| formula | symmetry | case | method | remark | result | expt. |
|---|---|---|---|---|---|---|
| ordered Ta₀.₆₂₅Nb₀.₃₇₅(103) surface | P4/mmm, no. 123 | - | r2SCAN | - | surface formation energy 2.51 J m-2 | - |
| ZnAlON | Pca21 | - | a hybrid's calculation of manganese's light (HSE06 ΔSCF on r2SCAN+U's structure, scaled to measurement) | - | E_em(Mn²⁺) 2.259 eV | - |
| Li₂ZnF₄ | P4₁22, no. 91 | - | HSE06 | - | computed E_g^dir 7.74 eV | - |
| La₂Al₇(20-21) surface | P-3m1, no. 164 | - | r2SCAN | - | work function φ 3.66 eV | - |
| Zr3Si | P42/n | (310) surface | r2SCAN+rVV10 | - | surface formation energy 2.18 J m-2 | - |
| monoclinic GaTe | C2/m | neutral Ga vacancy | r2SCAN+rVV10 | - | ΔM_tot per vacancy 0.00 μB | - |
| Sc₂RuSi₂ | C2/m, no. 12 | - | PBEsol | - | compression modulus 131 GPa | - |
| disilver sulfide | P2₁2₁2₁, no. 19 | - | r2SCAN+rVV10 | - | shear modulus of elasticity 18 GPa; Young's modulus E 51 GPa | - |
| Cs₃MnCl₅ | I4/mcm, no. 140 | - | r2SCAN+U+rVV10 | the magnetic order is undecided | net magnetization 0.00 μB/atom | - |
| ZrCuGe(101) surface | Pnma, no. 62 | - | r2SCAN | - | work function φ 4.45 eV | - |
| α-NaVO₂ | - | - | r2SCAN | - | computed E_g^dir 0.75 eV | - |
| AuInSe2 | Ibam | - | r2SCAN+rVV10 | - | compression modulus 27 GPa | - |
| magnesium aluminium oxide | Imma, no. 74 | - | r2SCAN | - | formation energy -3.20 eV atom⁻¹ | MgAl2O4 (spinel, Fd-3m): formation enthalpy -2299.3 kJ/mol (298 K) |
| NbMoB | Cmcm, no. 63 | - | PBEsol | - | compression modulus 275 GPa | - |
| zircon scandium orthovanadate | - | N_O | r2SCAN, against HSE06's band edges | - | classical capture barrier 0.53 eV; photon energy at the acceptor emission maximum 1.34 eV | - |
| Cu₂CdGeTe₂S₂ | C2, no. 5 | - | HSE06 with spin-orbit coupling | - | computed energy band gap 0.96 eV | - |
| ZrAuIn | F-43m | - | QSGW with the vertex | - | quasiparticle band gap from QSGW including vertex corrections 0.54 eV; minimum vertical gap E_g,dir at the vertex-corrected QSGW level 0.63 eV | - |
| YSb₃S₆(001) surface | P2₁/m, no. 11 | - | the study of adsorption in HSE06 (starting from r2SCAN+rVV10's structures) | - | CO adsorption energy (HSE06) -0.02 eV | - |
| BaNi₂Sn₂ | C2/m, no. 12 | - | r2SCAN | - | D_calc 7.00 g/cm^3; decomposition energy (negative if stable) 30 meV per atom; E_coh 3.96 eV atom⁻¹; density of states at the Fermi level 0.53 per eV per atom | - |
| La₂Sc₃Ga₄(111) surface | P2₁/c, no. 14 | - | r2SCAN+rVV10 | - | surface formation energy 1.40 J m-2 | - |
| plutonium disilicide | P6/mmm, no. 191 | - | r2SCAN | - | volume 18.8 Å^3/atom | PuSi2 (I41/amd): volume 17.99 Å³/atom (diffraction) |
| tsumoite (bismuth monotelluride) | - | (0001) facet | RPBE | - | oxygen adsorption energy calculated with the RPBE functional 2.00 eV; ΔE_ads(H₂O) at the RPBE level -0.05 eV; RPBE ΔΔE_ads (O − H₂O) 2.05 eV | - |
| Pd₇InGe₂(102) surface | I4/mmm, no. 139 | - | r2SCAN | - | surface formation energy 1.33 J m-2 | - |
| cobalt monoboride | Pnma, no. 62 | isolated P solute atom | r2SCAN | - | E_sol(P_B) 0.66 eV; solution energy of P on the B site at saturation 1.71 eV; P_B defect relaxation volume ΔV_rel 6.4 Å3; solute–vacancy binding energy of P substituting for B 1.29 eV | - |